Calculated properties

PBEsol+SOC run on NaBaSb in P4/nmm, No. 129 finished: computed minimum vertical band gap = 0.341 eV
HSE06 run on Ta4ZrTi3Si4 in C2/m, No. 12 finished: volume = 16.0 A^3/atom
r2SCAN run on Li2AgAsS4 in I-42m, No. 121 finished: lowest ω_opt(Γ) (< 0 if imaginary) = 51.58 cm⁻¹, relative permittivity εr (electronic contribution, averaged over directions) = 5.342, isotropically averaged refractive index n(λ → ∞) = 2.311, birefringence n∥ − n⊥ relative to the optic axis = -0.163
r2SCAN run on KAuF6 in R-3m, No. 166 finished: volume = 15.1 A^3/atom [experiment: volume = 14.83 Å³/atom (diffraction)]
vdW-DF3-opt2 run on ordered CdS0.8Te0.2 in I-4m2, No. 119 (remark: doubtful: it includes the strain energy of another functional's geometry) finished: enthalpy of formation = -0.62 eV per atom
PET-MAD-S 1.6 (machine-learned potential) run on HfNb2VC4 in I4/mmm, No. 139 finished: elastic tensor component C44 = 132.6 GPa, Poisson's ratio (Voigt–Reuss–Hill average) = 0.230, longitudinal acoustic velocity (polycrystalline average) = 7.445 km s⁻¹, speed of sound (shear waves, polycrystal) = 4.410 km s⁻¹, θD from elastic constants = 654.0 K
PET-OMAD-S (machine-learned potential) run on GaB3As3P in P3m1, No. 156 finished: enthalpy of formation = -0.01 eV per atom
PBEsol run on ScAgO2 in P63/mmc, No. 194, +1% biaxial strain in the (0001) plane finished: computed minimum vertical band gap = 2.748 eV